Computed values

1. Cs2KRbO4Cl2 (Cm): r2SCAN highest Γ-point phonon frequency of the simulation cell 1199 cm^-1, mixing energy relative to CsRbO$_2$Cl and CsKO$_2$Cl in the Cm structure 0.684 meV atom⁻¹
2. Cd$_3$ZnS$_3$Te (Pm, no. 6), biaxial ε$_∥$ = -0.5%, (010) plane: PBEsol E(ε) − E(0) 0.336 meV atom⁻¹, mean in-plane stress σ$_∥$ (positive = tensile) -0.423 GPa
3. Ba$_2$Sc$_2$P$_2$O (I4/mmm, no. 139): HSE06 (remark: doubtful: it includes the strain energy of another functional's geometry) ΔH$_f$ -1.83 eV per atom
4. Cd$_3$HgS$_2$Se$_2$ (R3m, no. 160): PBEsol bulk modulus B$_0$ 56 GPa
5. TaW$_3$ (Immm, no. 71), biaxial ε$_∥$ = -1%, (001) plane: PBEsol lowest optical-branch frequency at the BZ center (negative for an imaginary mode) 142.9 cm^-1
6. HfPdGa2 (P4/mmm): LDA electronic DOS in a window of about ±0.2 eV centered on the Fermi energy 0.430 states/eV per atom, average Fermi velocity 6.585 10⁵ m/s
7. Y$_2$TeSe (R3m, no. 160), uniaxial strain ∥ [11$\bar{2}$0]: -1.5%: HSE06 volume per atom 26.1 A^3/atom
8. NaYRuH$_6$ (F$\bar{4}$3m, no. 216): r2SCAN volume per atom 9.5 A^3/atom
9. MoPd$_3$ (P6$_3$/mmc, no. 194): SOGGA11 electronic DOS in a window of about ±0.4 eV centered on the Fermi energy 0.970 states/eV per atom, modulus of rigidity (Hill average) 76.56 GPa, Young's modulus E in the Hill approximation 203.4 GPa, c$_{11}$ 318.0 GPa, c$_{12}$ 149.7 GPa, c$_{13}$ 125.2 GPa
10. Co$_2$C (Pnnm, no. 58): r2SCAN+rVV10 volume per atom 8.8 A^3/atom; vs experimental value: volume = 9.38 Å³/atom (diffraction)
11. MgSe2 (Pnnm): r2SCAN elastic-constant Debye temperature T$_D$ 295.3 K
12. PbGe$_2$F$_6$ (C2/m, no. 12): LDA theoretical VBM–CBM gap 3.12 eV
13. CdAl4N4Te (R3m): PBEsol ΔH$_f$ -1.00 eV per atom
14. Sc$_2$AlO (P6$_3$/mmc, no. 194): PBEsol c$_{33}$ 220.7 GPa, c$_{44}$ 91.84 GPa, polycrystalline Poisson's ratio ν (Hill average) 0.209, longitudinal sound velocity v$_l$ (polycrystalline) 7.889 km/s, transverse elastic wave velocity in the polycrystal 4.787 km/s, elastic-constant Debye temperature T$_D$ 633.9 K
15. TiNiCo4 (F-43m): MACE-MPA-0 (machine-learned potential) modulus of rigidity (Hill average) 81.86 GPa, Young's modulus E in the Hill approximation 217.2 GPa, c$_{11}$ 298.2 GPa, c$_{12}$ 164.0 GPa, c$_{44}$ 93.49 GPa, polycrystalline Poisson's ratio ν (Hill average) 0.327
16. Sn2TaNbO7 (Cm): r2SCAN (remark: without LO-TO splitting) ω$_{max}$(Γ) 837 cm^-1